WIr [P4/mmm] by RPBE → cell volume per atom 15.3 Å³ per atom; vs experiment: WIr (Pmma): volume = 14.78 Å³/atom (diffraction)
Ti2CoAl3 [Pmm2] by PBEsol → cell volume per atom 14.4 Å³ per atom
GaAlSb2 [Cm], Cm order with 39% unlike pairs by PBE → cell volume per atom 30.1 Å³ per atom
TiV$_{2}$NbO$_{8}$ [C2/m], +1% (010) biaxial strain by PBE → cell volume per atom 10.9 Å³ per atom